Calculated properties

crystal; symmetry; system; theory; remark; result; experiment
cubic hafnium(IV) nitride; I-43d, no. 220; +3% axial strain in the [110] direction; PET-OMAD-S (machine-learned potential); -; "energy relative to the unstrained cell 8.611 meV/atom; uniaxial stress, positive in tension 7.960 GPa"; -
Cu2ZnSnS4; I-4; +1% uniaxial strain along [001]; DFT-PBEsol; without LO-TO splitting; highest zone-center phonon frequency 338 cm-1; unstrained Cu2ZnSnS4 (I-4): highest zone-centre phonon = 352 cm⁻¹ (single crystal, polarised Raman scattering)
ordered Hf0.5Zr0.5B2; P6/mmm, no. 191; -; AM05; -; computed band gap 0.00 eV; -
Tl2MgSrCl6; R-3, no. 148; -; MACE-MPA-0 (machine-learned potential); -; "shear modulus (Hill average) 8.86 GPa; Young's modulus (Hill average) 23.47 GPa; elastic constant C11 35.27 GPa; elastic constant C12 18.53 GPa; elastic constant C13 15.65 GPa; elastic constant C33 31.58 GPa"; -
rhodium monoarsenide; P6_3/mmc, no. 194; -; hybrid DFT (HSE06); without LO-TO splitting; highest zone-center phonon frequency 225 cm-1; -
ordered Ga0.5Al0.5N; R-3m, no. 166; under 3 GPa pressure; DFT (r2SCAN); -; "lowest optical phonon at the zone centre (negative if imaginary) 135.5 cm⁻¹; mean lattice thermal conductivity at 300 K 15.74 W/(m K); lattice thermal conductivity across the c axis at 300 K 17.95 W/(m K); lattice thermal conductivity along the c axis at 300 K 11.35 W/(m K); mean lattice thermal conductivity at 300 K with a single isotope of each element 15.86 W/(m K)"; -
AlGa5N2Sb4; P3m1, no. 156; -; hybrid DFT (HSE06); -; volume 22.9 Å³/atom; -
AlCd2AgTe4; I-42m, no. 121; under 4.5 GPa pressure; r²SCAN+D3(BJ)-ATM; -; computed smallest direct gap 1.708 eV; -
TaRuO4; I4_1md, no. 109; -; DFT (r2SCAN); -; net magnetic moment 0.17 μB/atom; -
Y2InTaO7; Ama2; -; DFT (r2SCAN); -; mean electron effective mass 0.58 m_e; -
NaInH4; Cmcm; -; optB88-vdW; -; volume 14.8 Å³/atom; -
Al6PdLu2; P-3m1, no. 164; -; DFT (r2SCAN); -; density of states within about 0.2 eV of the Fermi level 0.424 states/eV per atom; -
Nb5In; P4/mmm; +2.4% biaxial strain in the (001) plane; DFT (r2SCAN); -; "lattice constant a 3.498 Å; lattice constant c 9.345 Å; density 8.413 g/cm³; mean distance to the nearest neighbour 2.894 Å; shortest distance from In to its first shell of neighbours 2.967 Å; longest distance from In to its first shell of neighbours 3.498 Å"; -
Ga3AlN2Sb2; P3m1, no. 156; -; hybrid DFT (HSE06); -; density of states within about 0.2 eV of the Fermi level 0.272 states/eV per atom; -
BSeCl; Amm2, no. 38; +2% [010] uniaxial strain, lateral dimensions fixed; rVV10; -; lowest optical phonon at the zone centre (negative if imaginary) 62.68 cm⁻¹; -
ZrSc4C4; I4/m, no. 87; -; DFT-PBEsol; -; "density of states within about 0.2 eV of the Fermi level 0.668 states/eV per atom; shear modulus (Hill average) 79.88 GPa; Young's modulus (Hill average) 200.0 GPa; elastic constant C11 238.0 GPa; elastic constant C12 73.93 GPa; elastic constant C13 73.70 GPa"; -
CuNiIr; P3m1, no. 156; -; DFT (LDA); doubtful: it includes the strain energy of another functional's geometry; formation energy 0.12 eV/atom; -
LaCaS2F; P4/nmm, no. 129; -; DFT (r2SCAN); doubtful; hole mass (harmonic mean over directions) 1.398 m_e; -
AlCu2Ag; P-6m2, no. 187; -; hybrid DFT (HSE06); -; computed band gap 0.00 eV; -
In4Ag2Ni; R-3m, no. 166; -; SevenNet-0 (machine-learned potential); -; "shear modulus (Hill average) 11.16 GPa; Young's modulus (Hill average) 31.50 GPa; elastic constant C11 71.13 GPa; elastic constant C12 56.67 GPa; elastic constant C13 53.79 GPa; elastic constant C33 65.66 GPa"; -
ordered Sc0.8Al0.2N; Immm, no. 71; -; PET-OMAD-S (machine-learned potential); without LO-TO splitting; highest zone-center phonon frequency 696 cm-1; -
AlAuTa2; P4/mmm, no. 123; -; hybrid DFT (HSE06); -; "elastic constant C13 134.7 GPa; elastic constant C33 275.6 GPa; elastic constant C44 120.6 GPa; Poisson's ratio (Hill average) 0.313; longitudinal speed of sound in a polycrystal 4.506 km/s; transverse speed of sound in a polycrystal 2.349 km/s"; -
TlCaSbBr2Cl4; C2, no. 5; -1.5% axial strain in the [001] direction; MACE-MPA-0 (machine-learned potential); -; "energy relative to the unstrained cell 0.261 meV/atom; uniaxial stress, positive in tension -0.150 GPa"; -
copper metasilicate; Pmma, no. 51; +3% [010] uniaxial strain, lateral dimensions fixed; rMS-RPBEl; not the ground state; computed band gap 1.16 eV; unstrained CuSiO3 (dehydrated dioptase, R-3): band gap = 3.52 eV (powder, 300 K, UV-VIS reflectance)
cubic silver tantalate; -; -; r²SCAN+D3(BJ); -; volume 12.3 Å³/atom; AgTaO3 (R3c): volume = 12.10 Å³/atom (diffraction)
AlSeCl7; P1, no. 1; under 8 GPa pressure; r²SCAN+D3(BJ); -; "longest distance from Se to its first shell of neighbours 2.161 Å; change in volume -23.23 %"; -
bismuth tantalate; Cmc2_1, no. 36; -; vdW-DF; -; volume 14.7 Å³/atom; BiTaO4 (Pnna): volume = 13.72 Å³/atom (diffraction)
Rb4HCl3; Pm-3m, no. 221; -; MVS; -; hole mass (harmonic mean over directions) 2.083 m_e; -
Y3PS2; P-3m1, no. 164; -; vdW-DF3-opt2; -; volume 21.3 Å³/atom; -
scheelite-type yttrium orthovanadate; -; -; hybrid DFT (HSE06); -; volume 11.7 Å³/atom; YVO4 (I41/amd): volume = 13.28 Å³/atom (diffraction)
ZrSc7Sb4; I-42m; -; DFT (r2SCAN); -; lowest optical phonon at the zone centre (negative if imaginary) 91.15 cm⁻¹; -
In4Al2AsSb5; P3m1; -; HISS; -; mean electron effective mass 0.08 m_e; -